Simulation summary

[sX-LDA] AgPbBr3 (Pm), +2.4% biaxial strain in the (001) plane, other dimensions held: computed band gap = 3.29 eV
[LDA] NbAs (I41md), +2% biaxial strain in the (110) plane, other dimensions held: computed band gap = 0.00 eV [expt.: unstrained NbAs (I41md): band gap 0 eV (metallic, no gap)]
[HISS] SrAg5 (F-43m), at 0.5 GPa: volume = 21.4 Å³ per atom [expt.: SrAg5 (P6/mmm) at ambient pressure: volume 21.29 Å³/atom (diffraction)]
[HSE] Lu2RuNi3 (R-3m), -3.6% biaxial strain in the (10-10) plane, other dimensions held: computed band gap = 0.00 eV
[HSE] SnSe (tin selenide) (I4/mmm), at 2 GPa: computed band gap = 0.00 eV [expt.: SnSe (B29, Pnma) at ambient pressure: band gap 0.88 eV]
[M11] Sr2F2ClBr (P4mm), on the lattice of Ba2F2ClBr: computed smallest direct gap = 11.01 eV
[HSE] CsYIn2Br6 (R3), on the lattice of CsLaIn2Br6 (remark: doubtful: two programs disagree under PBEsol): computed smallest direct gap = 4.262 eV
[HSE] BeNbOsGa (F-43m): density = 10.86 g/cm³, mean distance to the nearest neighbour = 2.620 Å, lattice constant a = 6.050 Å, mean distance from the Be site to its 8 nearest neighbours = 2.620 Å
[HISS+SOC] Cu2ZnGeS3Te (Cm): computed smallest direct gap = 1.736 eV, hole mass (harmonic mean over directions) = 0.424 m_e, shear modulus (Hill average) = 34.42 GPa, Young's modulus (Hill average) = 89.05 GPa, Poisson's ratio (Hill average) = 0.293, longitudinal speed of sound in a polycrystal = 4.883 km/s
[PET-MAD-S 1.6 (machine-learned potential)] MgB2C2 (Pnnm), at 5 GPa: mean lattice thermal conductivity at 300 K = 51.52 W/(m K), mean lattice thermal conductivity at 300 K with a single isotope of each element = 58.86 W/(m K)
[GGA-PBEsol] Sc3In3GaN7 (R3m) (remark: doubtful): mean electronic relative permittivity = 10.23, long-wavelength refractive index (mean over directions) = 3.199
[GGA-PBEsol] BSi2As (I-42d), +1.5% biaxial strain in the (001) plane, other dimensions held: energy relative to the unstrained cell = 5.816 meV/atom, mean in-plane stress, positive in tension = 3.760 GPa
[HISS] VPt3 (Pm-3m), -1.5% uniaxial strain along [001]: computed band gap = 0.00 eV
[HSE] Bi2Ti4O11 (bismuth tetratitanate) (C2/m), +0.5% uniaxial strain along [010]: longest distance from Ti to its first shell of neighbours = 2.260 Å, mean transverse strain = -0.198 %
[GGA-PBEsol] Ti2Bi (I4/mmm), +2% biaxial strain in the (100) plane: volume = 19.8 Å³ per atom
[PET-OMAD-S (machine-learned potential)] SrCaAgBi (F-43m): volume = 29.0 Å³ per atom
[MACE-MPA-0+D3(BJ) (machine-learned potential)] Rb2VF4 (I4/mmm), -0.5% biaxial strain in the (001) plane: volume = 17.7 Å³ per atom
[GGA-PBEsol] Al3As2Sb (Imm2): lattice constant a = 4.128 Å, lattice constant b = 12.37 Å, lattice constant c = 5.826 Å, density = 3.935 g/cm³, mean distance to the nearest neighbour = 2.489 Å
[GGA-PBEsol] LiNaMoO4 (I-4) (remark: doubtful): hole mass (harmonic mean over directions) = 6.950 m_e
[HSE] AgAuIn2 (Amm2), on the lattice of AgZnIn2 (remark: doubtful: the k-mesh, or the interpolation on it, may be too coarse): density of states within about 0.2 eV of the Fermi level = 0.282 states/eV per atom, mean Fermi velocity = 12.25 10⁵ m/s
[LDA] CaZrO3 (calcium zirconate) (R3c): formation energy = -3.69 eV per atom [expt.: CaZrO3 (Pnma): formation enthalpy -1767 kJ/mol (298 K, Kubaschewski's thermochemical tables)]
[HSE] Pb2MgSnTe4 (P4mm): computed smallest direct gap = 0.621 eV, hole mass (harmonic mean over directions) = 0.078 m_e
[r²SCAN+SOC] MoTaNb2W4 (C2/m): volume = 16.5 Å³ per atom
[HSE] Ca2In2O5 (I-42m): computed smallest direct gap = 3.067 eV, hole mass (harmonic mean over directions) = 1.577 m_e
[PBEsol+D3(BJ)] BeCu2GeTe2Se2 (C2) (remark: doubtful: it includes the strain energy of another functional's geometry): formation energy = -0.14 eV per atom
[r²SCAN] Tl3TeBr (C2/m): lowest optical phonon at the zone centre (negative if imaginary) = 15.79 cm⁻¹
[MACE-MPA-0 (machine-learned potential)] LiCdAlTe3 (Cm): lowest optical phonon at the zone centre (negative if imaginary) = 39.01 cm⁻¹
[HSE] ordered In0.25Ga0.75P0.5Sb0.5 (P3m1), +3% biaxial strain in the (0001) plane: volume = 27.2 Å³ per atom
[HSE] CaFe2Si2 (I4/mmm) (remark: doubtful): volume = 16.7 Å³ per atom
[EAM (force field)] PtAu2 (C2/m) (remark: without LO-TO splitting): highest zone-center phonon frequency = 140 cm⁻¹
[HSE] InGeSb (P63mc), on the lattice of InSnSb: density of states within about 0.2 eV of the Fermi level = 0.335 states/eV per atom
[GGA-PBEsol] TaVCu6Zn4 (I4/mmm), at 20 GPa: computed band gap = 0.00 eV